Simulation summary

Formula, Symmetry, System, experiment, Method, Remark, Result
alpha-BeI2, #72, -, -, hybrid DFT (HSE06), -, calculated largest eigenvalue gap in the neighborhood of the Fermi level 4.762 eV; calculated energy of the lowest unoccupied state relative to the highest occupied state 4.762 eV
willemite-II Si3N4, -, "neutral Li_i defect, periodic cell with 28 atoms", undoped Si3N4 (amorphous): band gap 5.0 eV (298 K), GFN1-xTB (tight binding), doubtful, calculated largest eigenvalue gap in the neighborhood of the Fermi level 2.654 eV
TiO2, Pnma, -, "TiO2 (anatase, I41/amd): band gap 3.2 eV", LAK, -, calculated largest eigenvalue gap in the neighborhood of the Fermi level 3.750 eV; calculated energy of the lowest unoccupied state relative to the highest occupied state 3.750 eV
TiSnS4, #164, "neutral v_S defect (next to 3 Ti), periodic cell with 24 atoms", -, DFT-LDA, "doubtful: the moment doesn't fit the electron count, so bands are partly filled on this k-mesh", calculated largest eigenvalue gap in the neighborhood of the Fermi level 0.486 eV; calculated energy of the lowest unoccupied state relative to the highest occupied state 0.000 eV
Ga4TeSe2S, P3m1, "neutral Se-on-S antisite, 32-atom cell", -, HSE06@PBE, -, calculated largest eigenvalue gap in the neighborhood of the Fermi level 1.262 eV; calculated energy of the lowest unoccupied state relative to the highest occupied state 1.262 eV
GaAl2N3, #156, "Zn_Al defect (site 3 of 4), substitution level 1/16", "GaAl2N3 (alloy, P63mc): band gap 4.87 eV (film, optical transmittance and reflectance)", DFT (PBEsol), "doubtful: the moment doesn't fit the electron count, so bands are partly filled on this k-mesh", calculated largest eigenvalue gap in the neighborhood of the Fermi level 2.876 eV; calculated energy of the lowest unoccupied state relative to the highest occupied state 0.000 eV
ordered WSe1.25S0.75, #8, -, -, HSE03, -, calculated largest eigenvalue gap in the neighborhood of the Fermi level 1.248 eV; calculated energy of the lowest unoccupied state relative to the highest occupied state 1.248 eV
HfO2, P42/nmc, "neutral Hf vacancy, 24-atom cell", undoped HfO2 (phase not stated): band gap 5.68 eV (approximate value), PBE0@PBE, -, calculated largest eigenvalue gap in the neighborhood of the Fermi level 3.617 eV; calculated energy of the lowest unoccupied state relative to the highest occupied state 2.091 eV; largest atomic spin magnetic moment 0.403 Bohr magnetons
Na6Cl5Br, C2/m, "neutral Cl vacancy (site 1 of 3), 36-atom cell", -, PBE+D4, -, calculated largest eigenvalue gap in the neighborhood of the Fermi level 3.368 eV; calculated energy of the lowest unoccupied state relative to the highest occupied state 0.213 eV
InAl2Sb3, #8, "neutral v_In defect, periodic cell with 30 atoms", -, mBJ, -, calculated largest eigenvalue gap in the neighborhood of the Fermi level 1.108 eV; calculated energy of the lowest unoccupied state relative to the highest occupied state 0.000 eV
rutile ZnF2, #136, -, band gap 7.0 eV, HSE06@PBE, -, calculated largest eigenvalue gap in the neighborhood of the Fermi level 6.070 eV; calculated energy of the lowest unoccupied state relative to the highest occupied state 6.070 eV
K2NiO2, #139, with -1% equibiaxial strain applied parallel to (001), -, PW91, -, calculated largest eigenvalue gap in the neighborhood of the Fermi level 0.779 eV; calculated energy of the lowest unoccupied state relative to the highest occupied state 0.779 eV
ordered Ga0.5Al0.5As, #156, "Si_As defect (site 1 of 6), substitution level 1/18", -, hybrid DFT (HSE06), -, calculated largest eigenvalue gap in the neighborhood of the Fermi level 1.525 eV; calculated energy of the lowest unoccupied state relative to the highest occupied state 0.000 eV
ordered Mg0.5Cd0.5F2, #65, "O_F defect (4-fold site), +1.5% equibiaxial strain parallel to (010), a {110} plane of the underlying tetragonal lattice, O doping level 12.5%", -, HSE06@PBE, doubtful, calculated largest eigenvalue gap in the neighborhood of the Fermi level 3.420 eV
beta-TaNO, #14, "C_N defect, substitution level 1/8", "undoped TaNO (P21/c): band gap 2.37 eV (powder, optical)", hybrid DFT (HSE06), -, calculated largest eigenvalue gap in the neighborhood of the Fermi level 1.264 eV; calculated energy of the lowest unoccupied state relative to the highest occupied state 1.025 eV; M_tot per cell 0.999 Bohr magnetons; largest atomic spin magnetic moment 0.281 Bohr magnetons
TiSn2S3Se3, P3m1, -, -, hybrid DFT (HSE06), -, calculated largest eigenvalue gap in the neighborhood of the Fermi level 0.902 eV; calculated energy of the lowest unoccupied state relative to the highest occupied state 0.902 eV